Computed values

compound	space group	functional	atomic volume [A^3/atom]	observed
ZnInHfN<sub>3</sub>	P6<sub>3</sub>mc	DFT (r2SCAN)	13.2	-
Co<sub>2</sub>GeTe<sub>5</sub>	P6<sub>3</sub>/mmc	r2SCAN+rVV10	23.6	-
Al7C	P4/mmm	DFT (r2SCAN)	16.6	-
Gd<sub>2</sub>Zn<sub>2</sub>O<sub>5</sub>	Pnma	DFT (r2SCAN)	13.0	-
KGaO<sub>2</sub>	I-42d	DFT (r2SCAN)	15.1	KGaO2 (Pbca): volume = 15.07 Å³/atom (diffraction)
In<sub>3</sub>O<sub>4</sub>	P2<sub>1</sub>/c	DFT (r2SCAN)	14.5	-
YZn3GaBi4	P-3	r2SCAN+rVV10	25.8	-
KV2I6	C2/m	r2SCAN+U+rVV10	38.1	-
Cs<sub>6</sub>MgGe<sub>6</sub>Si<sub>2</sub>	Fmm2	hybrid DFT (HSE06)	37.9	-
HfZnSi<sub>2</sub>	Pmma	DFT (r2SCAN)	15.7	-
La2Er2Mg2InAl	Fmm2	DFT (r2SCAN)	27.2	-
Fr<sub>6</sub>Te<sub>2</sub>S	I4/mmm	r2SCAN+rVV10	55.7	-